DFT results

monoclinic Ti2TaW5 [C2/m, no. 12], +4.5% biaxial strain parallel to (001)
functional: PET-OMAD-S (machine-learned potential)
min. optical phonon freq. at Γ (imag. as negative): 105.4 cm^-1

Ta2Se [P4/nmm], +2% biaxial strain in the (001) plane
functional: HSE06+D3(BJ)
computed bandgap: 0.00 eV
measured: unstrained Ta2Se (P4/nmm): band gap = 0 eV (a metal, no gap)

CaF2-type CoSi2, under uniaxial strain of -3% in the [111] direction
functional: rVV10
mean atomic volume: 12.9 A^3/atom
measured: unstrained CoSi2 (Fm-3m): volume = 12.87 Å³/atom (diffraction)

trigonal ordered ZrTe1.75Se0.25 [P3m1, no. 156]
functional: rVV10
near-Fermi-level density of states (DOS, window half-width ≈ 0.4 eV): 0.311 states/eV per atom
VRH shear modulus G: 19.15 GPa
polycrystalline Young's modulus (Hill): 47.28 GPa
maximum phonon frequency at Γ (simulation cell): 212.1 cm^-1
ZrTe2–ZrSe2 mixing energy (P-3m1 endmembers as reference): 4.371 meV/atom
Poisson's ratio (Voigt–Reuss–Hill average): 0.234

rhombohedral YCoF6 [R-3, no. 148], in the InCoF6 lattice
functional: DFT-r2SCAN
remark: doubtful: the run may have ended in a false, metastable or unconverged electronic or spin state
near-Fermi-level density of states (DOS, window half-width ≈ 0.2 eV): 0.676 states/eV per atom
degree of spin polarisation around EF: -100 %

rhombohedral YInSe2 [R-3m, no. 166]
functional: SOGGA
computed bandgap: 0.23 eV

MoGeSi [C2/c]
functional: DFT-HSE06
near-Fermi-level density of states (DOS, window half-width ≈ 0.2 eV): 0.129 states/eV per atom

tetragonal YNiP2 [I-4m2, no. 119]
functional: DFT-r2SCAN
mean atomic volume: 16.6 A^3/atom

tetragonal ZnGa2SiN4 [I-42m, no. 121]
functional: DFT-r2SCAN
min. optical phonon freq. at Γ (imag. as negative): 187.5 cm^-1
mean κ_lat (T = 300 K): 72.55 W/mK
basal-plane (⊥ c) lattice thermal conductivity at T = 300 K: 73.45 W/mK
lattice thermal conductivity in the c direction at 300 K: 70.74 W/mK
isotopically pure lattice thermal conductivity κ_pure at 300 K, averaged over x, y and z: 78.73 W/mK

rhombohedral Ca2Rh3Li [R-3m, no. 166]
functional: PET-OMat-S (machine-learned potential)
mean atomic volume: 18.2 A^3/atom

CaAgYZn [P4mm]
functional: DFT-PBEsol
bulk resistivity × MFP, basal plane: 14.97 10⁻¹⁶ Ω m²
ρ0λ along c: 22.59 10⁻¹⁶ Ω m²
Poisson's ratio (Voigt–Reuss–Hill average): 0.267
longitudinal wave velocity of the polycrystalline aggregate: 4.058 km s⁻¹
transverse elastic wave velocity in the polycrystal: 2.290 km s⁻¹
θD from elastic constants: 266.2 K

trigonal ordered Hf0.2Zr0.8Se2 [P-3m1, no. 164], under uniaxial strain of +2% in the [11-20] direction
functional: r²SCAN+rVV10
remark: without LO-TO splitting
maximum zone-center phonon frequency (no LO-TO splitting): 261 cm^-1